Cu2NiWO6 [R3, no. 146] by GGA-PBEsol -> net magnetic moment 0.40 μB per atom
LaVO2S [P4/mmm] by GGA-PBEsol -> density of states within about 0.2 eV of the Fermi level 0.557 states/eV per atom, spin polarisation near the Fermi level 28.75 %
ordered CdS0.5Se0.5 [R3m, no. 160] by PET-OMat-S (machine-learned potential) -> formation energy -0.63 eV per atom
cubic perovskite barium titanium oxide by AM05 -> mean electron effective mass 0.55 electron masses [experimental value: BaTiO3 (P4mm): electron mass = 6.5 m_e (n-type)]
NaHF2 [R-3m] by GGA-PBEsol -> lowest optical phonon at the zone centre (negative if imaginary) 154.8 cm⁻¹, mean electronic relative permittivity 1.728
Mg5Hg3S4Se4 [R3m, no. 160] by GGA-PBE -> density 4.594 g/cm³, mean distance to the nearest neighbour 2.552 Å, lattice constant a 4.207 Å, lattice constant c 82.59 Å, mean distance from the Mg site to its 4 nearest neighbours 2.549 Å
Ta2W2CN3 [P4/mmm, no. 123], P = 8 GPa by r²SCAN -> volume 10.3 Å³ per atom
tantalum(III) nitride [P63mc, no. 186] by GGA-PBE -> density of states within about 0.2 eV of the Fermi level 0.213 states/eV per atom
InBNSb [R3m], on the lattice of InBNAs by LDA -> density of states within about 0.2 eV of the Fermi level 0.100 states/eV per atom
ordered Hf0.25Ti0.75O2 [Immm, no. 71] by r²SCAN (remark: doubtful: it includes the strain energy of another functional's geometry) -> energy relative to the Cmmm order 1.678 meV/atom
HfNiSi [F-43m], +2.25% uniaxial strain along [001] by RPBE -> lowest optical phonon at the zone centre (negative if imaginary) 227.5 cm⁻¹
fluorite-type nickel disilicide by PET-MAD-S 1.6 (machine-learned potential) -> shear modulus (Hill average) 85.74 GPa, Young's modulus (Hill average) 219.6 GPa, elastic constant C11 262.4 GPa, elastic constant C12 119.2 GPa, elastic constant C44 96.71 GPa
LaOBiS2, sheet, +3% biaxial strain in its plane by GGA-PBE -> electron affinity 4.45 eV
PtNiGe [P63/mmc, no. 194] by GGA-PBEsol -> formation energy -0.27 eV per atom
SnPtS4, sheet, +3% uniaxial strain along a shortest lattice vector, other dimensions held by r²SCAN -> mean electron effective mass 0.54 electron masses
Hf2N2S [P63/mmc, no. 194] by GGA-PBE -> elastic Debye temperature 383.7 K
ScNb2VB4 [Pm, no. 6] by r2SCAN+rVV10 -> density of states within about 0.4 eV of the Fermi level 0.419 states/eV per atom
Na3ScF6 [Fm-3m] by r²SCAN -> volume 14.2 Å³ per atom [experimental value: Na3ScF6 (P21/c): volume = 13.20 Å³/atom (diffraction)]
GaAl2As2Bi [P3m1, no. 156] by r²SCAN -> elastic constant C33 128.3 GPa, elastic constant C44 31.32 GPa, Poisson's ratio (Hill average) 0.255, longitudinal speed of sound in a polycrystal 4.559 km/s, transverse speed of sound in a polycrystal 2.615 km/s, elastic Debye temperature 292.9 K
TiSnSSe3, sheet, +2% uniaxial strain along a shortest lattice vector, other dimensions held by PET-OMAD-S (machine-learned potential) (remark: without LO-TO splitting) -> highest zone-center phonon frequency 312 cm⁻¹
cubic perovskite strontium hafnium oxide, P = 4.5 GPa by r²SCAN -> shear modulus (Hill average) 112.8 GPa, Young's modulus (Hill average) 283.4 GPa, elastic constant C12 86.85 GPa, elastic constant C44 89.03 GPa, transverse speed of sound in a polycrystal 3.839 km/s [experimental value: SrHfO3 (orthorhombic perovskite, Pnma) at ambient pressure: shear modulus = 87.9 GPa (ceramic, 298 K, 91% dense, ultrasonic pulse-echo), transverse speed of sound = 3531 m/s (ceramic, 298 K, 91% dense, ultrasonic pulse-echo); SrHfO3 (perovskite, Pnma) at ambient pressure: Young's modulus = 220 GPa (polycrystal, 91% dense)]
SrGaAlTe4 [I222, no. 23] by MACE-MPA-0 (machine-learned potential) -> volume 34.2 Å³ per atom
TiSn2SiO8 [Cmm2, no. 35] by LDA -> calculated smallest direct gap 1.809 eV
Al2B2N3P [P-6m2, no. 187] by HSEsol -> calculated band gap 0.72 eV